First-principles data

1. Cd2BeO3 (Cmc21): HSE06 calculated lowest direct bandgap 2.41 eV, theoretical density 6.47 g/cm^3, decomposition energy (negative if stable) 60 meV/atom
2. Cs3C8 (R-3m): r2SCAN+rVV10 ΔE_f -0.05 eV per atom
3. Cs2Te2 (Pbam), start: HSE06: G0W0@HSE06 (with r2SCAN's spin-orbit coupling added) lowest direct QP gap from one-shot GW on HSE06 with spin-orbit interaction included 2.72 eV, G0W0+SOC offset of the lowest direct gap above the band gap (HSE06 starting point) 0.09 eV
4. SrZr4C3N2 (R-3m): r²SCAN ΔE_f -1.21 eV per atom
5. AgCuCdInS4 (I-4): r²SCAN shear modulus 16 GPa, modulus of elasticity 45 GPa
6. Cu(NO3)2 (P21/c): r2SCAN+rVV10 theoretical density 2.88 g/cm^3, decomposition energy (negative if stable) 27 meV/atom, crystal binding energy relative to isolated atoms 3.81 eV per atom
7. BaSrGaSbO6 (F-43m): r2SCAN+rVV10 theoretical density 6.78 g/cm^3, decomposition energy (negative if stable) 11 meV/atom, crystal binding energy relative to isolated atoms 5.23 eV per atom
8. Mn2Sc2SiO12 (P-1): r2SCAN+rVV10 average volume per atom 16.0 Å³/atom
9. D03 Cu3Al, As at infinite dilution: r²SCAN enthalpy of solution of As substituting for Al 0.65 eV, E_sol(As_Al) at the solubility limit 1.29 eV, misfit volume of substitutional arsenic on the aluminum sublattice 3.4 Å^3, As–vacancy binding energy for As on the Al site 0.16 eV
10. NiPtAl2 (Fm-3m): r²SCAN magnetization M 0.00 μB/atom
11. Nd3SbTe3 (P213): r2SCAN+rVV10 average volume per atom 30.6 Å³/atom
12. OsIr (R-3m), slab: large: r²SCAN r2SCAN adsorption energy of N relative to that of O -0.88 eV
13. Sc3Hg2C2 (R-3m), spin-unpolarized: r²SCAN ΔE_f -0.56 eV per atom
14. NiPd2 (C2221): r²SCAN magnetization M 0.51 μB/atom
15. (110) BaHf6N9 surface (P-1): r²SCAN (remark: may be polar) surface formation energy 1.27 J/m^2
16. Nd2O3 (R-3c): HSE06 (remark: 4f levels left out) calculated lowest direct bandgap 5.65 eV; vs expt.: Nd2O3 (C-form, Ia-3): optical gap 4.0 eV (film, 298 K, UV absorption edge)
17. Cs2AgVTe4 (Fddd): r2SCAN+rVV10 theoretical density 5.01 g/cm^3, decomposition energy (negative if stable) 22 meV/atom, crystal binding energy relative to isolated atoms 3.21 eV per atom
18. LiNd3CuHf(SO4)4(TeO3)4 (P1): r2SCAN+U theoretical density 4.74 g/cm^3, decomposition energy (negative if stable) 30 meV/atom
19. Mo2GeB2 (Pmmn): r²SCAN theoretical density 8.47 g/cm^3, decomposition energy (negative if stable) 191 meV/atom, crystal binding energy relative to isolated atoms 5.72 eV per atom, density of states at the Fermi energy 0.46 per eV per atom
20. (100) Cu2MgZrO4 surface (Pbcm): r²SCAN surface formation energy 0.83 J/m^2
21. W4NiSi8P16 (R3m), no spin: r2SCAN+rVV10 average volume per atom 17.9 Å³/atom
22. K3VO4 (P63): r²SCAN ΔE_f -2.30 eV per atom
23. Bi13Te12Se4Cl8 (R-3m): r2SCAN+rVV10 magnetization M 0.00 μB/atom
24. AgZnF4 (P21/c): r²SCAN theoretical density 5.33 g/cm^3, decomposition energy (negative if stable) 25 meV/atom, crystal binding energy relative to isolated atoms 3.24 eV per atom
25. LiZn4Ga (P21/m): r2SCAN+rVV10 elongation of the equilibrium crystal habit 1.01, Wulff shape flatness 1.19, dominant facet family's share of the equilibrium crystal shape (ECS) area 24 %, Wulff-averaged surface energy 0.87 J/m^2, formation energy at a particle size of 5 nm -0.009 eV per atom, Wulff crystal sphericity 0.92
26. Hf7Nb42Ge23 (Pm): r²SCAN shear modulus 65 GPa, modulus of elasticity 172 GPa
27. Hf3N4 (C2/m): PBEsol ΔE_f -1.74 eV per atom
28. HgZn3Se3S (Cm): r2SCAN+rVV10 magnetization M 0.00 μB/atom
29. B20 MnSi (P213): r²SCAN incompressibility 189 GPa; vs expt.: bulk modulus 167 GPa (X-ray diffraction in a diamond anvil cell)
30. Ba2PbO3 (P213): r²SCAN ΔE_f -2.20 eV per atom
31. Tl3HgCdTa3O14 (C2/c): a fit to the RPA's screening (on r2SCAN's bands) inverse screening length 1.35 Å⁻¹
32. 3R-MoS2: r2SCAN+rVV10 average volume per atom 18.0 Å³/atom; vs expt.: volume 17.68 Å³/atom (diffraction)